DFT results

formula & space group & case & measured & theory & result \\
\hline
chalcopyrite CuTlTe2 & - & -1.5% biaxial (001) strain at constant perpendicular cell length & - & DFT-r2SCAN & density of states within about 0.2 eV of the Fermi level 0.063 states/eV per atom; energy relative to the unstrained cell 4.354 meV/atom; mean in-plane stress, positive in tension -1.542 GPa \\
CaAl2S4 & I422 & - & CaAl2S4 (Fddd): optical gap 4.83 eV (at 13 K, by optical absorption, on a single crystal) & DFT (LDA) & computed smallest direct gap 3.559 eV \\
Zn3HgW2O8 & P1 & under uniaxial strain of +2.4% in the [001] direction & - & DFT-PBEsol & static dielectric constant 20.2 \\
MgSnPAs & Cc & - & - & TASK & hole mass (harmonic mean over directions) 0.331 m_e \\
ZnTlF3 & Pm-3m & - & - & DFT-PBEsol & static dielectric constant 22.1 \\
SrTlO6I & P312 & - & - & DFT-r2SCAN & volume 15.3 Å³/atom \\
MnN & P-62m & - & MnN (theta-MnN, tetragonally distorted NaCl type, I4/mmm): ordered moment 3.3 μB (for Mn, 300 K, neutron powder diffraction) & DFT (LDA) & density of states within about 0.2 eV of the Fermi level 1.037 states/eV per atom; spin polarisation near the Fermi level -19.51 %; largest spin moment on one atom 0.849 μB \\
Ba2PtSe & P4/mmm & - & - & DFT-r2SCAN & volume 34.8 Å³/atom \\
bixbyite Ga2O3 & - & - & Ga2O3 (β, C2/m): static permittivity 9.57 & DFT-PBEsol & static dielectric constant 13.0 \\
BaAu2P2 & I4/mmm & - & - & AM05 & density of states within about 0.2 eV of the Fermi level 0.223 states/eV per atom \\
ZnVN2 & R-3m & - & - & BLYP & formation energy -0.55 eV/atom \\
Pb2Zn3S3Te2 & R3m & - & - & DFT-r2SCAN & density 5.635 g/cm³; mean distance to the nearest neighbour 2.552 Å; lattice constant a 4.063 Å; lattice constant c 59.49 Å; mean distance from the Pb site to its 4 nearest neighbours 3.006 Å \\